Computed values

ZnInO(BO3) in Pnma, No. 62 by r2SCAN+U, scaled to measurement -> energy of Mn²⁺'s emission from r2SCAN+U 1.80 eV
ordered Mg0.25Zn0.75S in P-43m, No. 215 by a hybrid's calculation of manganese's light (HSE06 ΔSCF on r2SCAN+U's structure, scaled to measurement) -> energy of Mn²⁺'s emission 2.14 eV
CaRu2Ge2 in P4/nmm, No. 129 by r2SCAN -> net moment 0.00 μB per atom
Al7RuSi16O42(O2)3 in P1, No. 1 by r2SCAN+rVV10 -> energy of formation -2.84 eV per atom
In15GaN16 in I-43m by HSE06 -> calculated band gap with spin-orbit coupling 0.60 eV
(11-20) Sr2Th3Si3C surface in P63/mcm, No. 193 by r2SCAN -> surface energy 1.03 J/m²
Si7C in P-43m, No. 215 by r2SCAN -> bulk modulus 113 GPa
CaCoPt4AuSn in P4/mmm, (112) surface by r2SCAN (remark: on (112), with the saddle 0.14 eV below the gas) -> barrier to splitting gaseous H2O in r2SCAN 0.00 eV